First-principles data

## ZnMg<sub>2</sub>N<sub>2</sub> (space group I4/mmm), 4 GPa
DFT-PBEsol results
wavenumber of the lowest-lying optical phonon at the Brillouin zone centre (negative if imaginary): 161.3 cm⁻¹
mean phonon thermal conductivity κ<sub>ph</sub> at a temperature of 300 K: 21.48 W m-1 K-1
lattice thermal conductivity perpendicular to the c axis at 300 K: 20.57 W m-1 K-1
c-axis κ<sub>lat</sub> at 300 K: 23.32 W m-1 K-1
average κ<sub>L</sub> at 300 K (isotopically pure): 23.11 W m-1 K-1

## AgAuCl<sub>6</sub> (space group P312)
DFT (LDA) results
theoretical VBM–CBM gap: 0.0 eV

## PtLuP (space group Amm2)
DFT-PBEsol results
DOS within ~0.4 eV of E<sub>F</sub>: 0.371 states/eV per atom

## TaCuGe2 (space group P4/nmm)
DFT-HSE06 results
C<sub>33</sub>: 225.9 GPa
C<sub>44</sub>: 89.13 GPa
Voigt-Reuss-Hill Poisson ratio ν<sub>VRH</sub>: 0.274
longitudinal sound speed in the polycrystalline material: 5.034 km/s
transverse elastic wave velocity in the polycrystal: 2.810 km/s
Debye temperature Θ<sub>D</sub> from the average sound velocity: 376.8 K

## NaBrF2 (space group P63/mmc)
DFT-r2SCAN results
harmonic mean of the directional hole effective masses: 1.321 m_0

## Al<sub>2</sub>Se<sub>5</sub> (space group C2/m), -3% axial strain along [010] at fixed cross-section
SCAN+rVV10 results
strain energy E<sub>s</sub>: 7.526 meV per atom
axial stress under uniaxial loading (tensile positive): -3.235 GPa

## Sc<sub>4</sub>S<sub>3</sub>O<sub>3</sub> (space group C2)
DFT-HSE06 results
ΔH<sub>f</sub>: -2.9 eV/atom

## CsKAuCl (space group R3m)
r2SCAN+D4 results
theoretical VBM–CBM gap: 3.1 eV

## AgK<sub>3</sub>Te (space group P6<sub>3</sub>/m)
SevenNet-l3i5 (machine-learned potential) results
C<sub>11</sub>: 16.90 GPa
C<sub>12</sub>: 22.81 GPa
C<sub>13</sub>: 10.41 GPa
C<sub>33</sub>: 46.57 GPa
C<sub>44</sub>: 5.28 GPa

## AlIn<sub>7</sub>P<sub>8</sub> (space group R3m)
DFT-r2SCAN results
ΔH<sub>f</sub>: -0.4 eV/atom

## Zn<sub>4</sub>TaTi (space group P4/mmm), same cell size and shape as TiVZn<sub>4</sub>
OFR2 results
DOS within ~0.2 eV of E<sub>F</sub>: 0.459 states/eV per atom

## ThCr2Si2-type Co<sub>2</sub>SrSi<sub>2</sub>
DFT-HSE06 results
remark: without LO-TO splitting
highest-frequency Γ mode without LO–TO splitting: 407 cm⁻¹

## CuAlSn2O6 (space group R3)
SevenNet-0 (machine-learned potential) results
ΔH<sub>f</sub>: -1.7 eV/atom

## LaH<sub>2</sub>I (space group R-3m), [11-20], [1-100] shear strain component = +1.5%
HSE06+D3(BJ) results
theoretical direct band gap: 3.424 eV
strain energy E<sub>s</sub>: 0.565 meV per atom
shear stress: 0.617 GPa

## PtHfSSe<sub>3</sub> (space group P3m1)
HSE06+D3(BJ) results
average volume per atom: 21 Å³/atom

## AlHg<sub>2</sub>CuS<sub>4</sub> (space group I-42m)
DFT-PBEsol results
theoretical direct band gap: 0.286 eV

## Hg3ZnSe4 (space group R3m), +2% biaxial strain in the (11-20) plane, other dimensions held
DFT-HSE06 results
strain energy E<sub>s</sub>: 8.146 meV per atom
average in-plane normal stress (+ tensile, − compressive): 2.233 GPa

## Ga3Al2P3Sb2 (space group R3m)
PET-OMAD-S (machine-learned potential) results
C<sub>44</sub>: 31.53 GPa
Voigt-Reuss-Hill Poisson ratio ν<sub>VRH</sub>: 0.283
hardness (Vickers, empirical estimate): 5.002 GPa
longitudinal sound speed in the polycrystalline material: 5.067 km/s
transverse elastic wave velocity in the polycrystal: 2.789 km/s
Debye temperature Θ<sub>D</sub> from the average sound velocity: 323.6 K

## ZrNiB4 (space group Cmmm)
DFT-PBEsol results
average volume per atom: 9 Å³/atom

## YPt2Sn (space group Fm-3m)
r2SCAN+SOC results
average volume per atom: 19 Å³/atom

## SnGe<sub>4</sub>C (space group I-4m2)
PET-OMAD-S (machine-learned potential) results
remark: without LO-TO splitting
highest-frequency Γ mode without LO–TO splitting: 490 cm⁻¹

## SnHf<sub>2</sub>GeO<sub>8</sub> (space group Cmm2)
DFT-r2SCAN results
electron band mass: 0.46 m_0

## CuAu-I-type MnPt
r2SCAN+rVV10 results
remark: doubtful: the run may have ended in a false, metastable or unconverged electronic or spin state
DOS within ~0.4 eV of E<sub>F</sub>: 0.340 states/eV per atom
maximum atom-resolved spin moment: 4.004 μB
expt.: ordered moment 4.3 μB (powder, for Mn, 295 K, neutron diffraction)

## Ga<sub>2</sub>CuLiSe<sub>4</sub> (space group I-4)
PBEsol+D3(BJ) results
remark: doubtful: it includes the strain energy of another functional's geometry
ΔH<sub>f</sub>: -0.6 eV/atom